At the DFT-PBEsol level, Pb5C3Ge2 [P3m1] shows a volume of 23 Å³/atom.
According to DFT-r2SCAN, Nb3AsP2 [Cm] has a volume of 16 Å³/atom.
At the SevenNet-0 (machine-learned potential) level, SnGe3SeTe3 [Cm] (-2% biaxial strain in the (001) plane) shows a volume of 28 Å³/atom.
According to PET-OMat-S (machine-learned potential), TiCo6SiGe5 [P6mm] has a volume of 13 Å³/atom.
According to rev-vdW-DF2, δ-TiH2 [Fm-3m] (at 1.5 GPa) has a volume of 7 Å³/atom. In experiments on TiH2 (Fm-3m) at ambient pressure, the volume is 7.25 Å³/atom (diffraction).
At the rigid-ion Morse (force field) level, anatase-type ZrO2 [I41/amd] (+1% biaxial strain in the (001) plane) shows a volume of 14 Å³/atom. When unstrained ZrO2 (P21/c) is measured, the volume is 11.73 Å³/atom (298 K, diffraction).
At the DFT-PBE level, AgW [Pm-3m] shows a volume of 17 Å³/atom.
At the DFT-PBEsol level, NbTaLi2O6 [R3] shows a volume of 10 Å³/atom.
According to PBE+U, MnCu4Ni3O8 [R-3m] has a volume of 10 Å³/atom.
At the MACE-MPA-0 (machine-learned potential) level, Nb4Ta3C7 [C2/m] shows a volume of 11 Å³/atom.
According to PBE+D3(BJ), Zn2MgO3 [P-3m1] ((0001) biaxial strain, ε = +1.5%) has a volume of 10 Å³/atom.
According to DFT (LDA), ordered Pd2Ge0.75Si0.25 [Pmm2] (pressure: 4 GPa) has a volume of 14 Å³/atom.
According to MACE-MPA-0+D3(BJ) (machine-learned potential), chalcopyrite GaCuSe2 ((001) biaxial strain, ε = +1.5%) has a volume of 22 Å³/atom. Experimentally, unstrained GaCuSe2 (I-42d) has a volume of 21.76 Å³/atom (293 K, diffraction).
According to PBE+D3, CdSb [Pbca] (+1.5% biaxial strain in the (001) plane) has a volume of 30 Å³/atom. Measurements on unstrained CdSb (Pbca) find a volume of 28.46 Å³/atom (diffraction).
According to DFT-PBE, Mo6Ta [Fmmm] has a volume of 16 Å³/atom.
According to SevenNet-0 (machine-learned potential), GaSc3O6 [R-3] has a volume of 11 Å³/atom.
According to rigid-ion Morse (force field), high-temperature clinoenstatite (MgSiO3) (+2% strain applied along the [001] axis) has a volume of 11 Å³/atom. In experiments on unstrained MgSiO3 (Pbca), the volume is 10.40 Å³/atom (diffraction).
According to GFN1-xTB (tight binding), ordered In0.2Ga0.8As [I-4] has a volume of 24 Å³/atom.
According to DFT-PBEsol, NaAsSe2 [R-3m] has a volume of 23 Å³/atom. Experiment gives NaAsSe2 (Pc) a volume of 25.47 Å³/atom (100 K, diffraction).
According to PET-MAD-S 1.6 (machine-learned potential), PbK2BrF6 [Fm-3m] has a volume of 23 Å³/atom.
At the DFT-PBEsol level, PbZrO3 [Amm2] (+0.75% uniaxial strain along [010]) shows a volume of 15 Å³/atom. Experimentally, unstrained PbZrO3 (Amm2) has a volume of 14.36 Å³/atom (diffraction).
At the PET-OMAD-S (machine-learned potential) level, Cd6SeTe5 [P2/m] shows a volume of 26 Å³/atom.
At the MACE-MPA-0 (machine-learned potential) level, HgSiSb2 [R3m] (pressure: 4.5 GPa) shows a volume of 30 Å³/atom.
At the DFT-PBEsol level, β-CrPO4 (remark: not the ground state) shows a volume of 10 Å³/atom. As measured, CrPO4 (Imma) has a volume of 11.74 Å³/atom (diffraction).
At the DFT-PBEsol level, GeSi2O6 [C2] shows a volume of 13 Å³/atom.
According to PET-MAD-S 1.6 (machine-learned potential), Au4C3 [R-3m] has a volume of 16 Å³/atom.
According to EAM (force field), L12 PdFe3 [Pm-3m] has a volume of 13 Å³/atom. Experimentally, it has a volume of 13.91 Å³/atom (diffraction).
According to PET-MAD-S 1.6+D3(BJ) (machine-learned potential), ordered ZnS0.875Se0.125 [Pm] (+3% strain applied along the [010] axis) has a volume of 20 Å³/atom.
At the DFT (LDA) level, PtCo [Pm-3m] shows a volume of 13 Å³/atom. In experiments on PtCo (P4/mmm), the volume is 13.34 Å³/atom (diffraction).
According to DFT-PBE, perovskite VLaO3 [Pnma] (↑↓↑↓ spin stacking of (110) planes) has a volume of 12 Å³/atom. In experiments on VLaO3 (Pnma), the volume is 12.11 Å³/atom (diffraction).
According to PET-OMat-S (machine-learned potential), NiPt2CoGe4 [Pm] (-1.6% strain applied along the [100] axis) has a volume of 15 Å³/atom.
At the DFT-PBEsol level, ordered CdSe0.2Te0.8 [I4/mmm] (-2% strain applied along the [110] axis) shows a volume of 26 Å³/atom.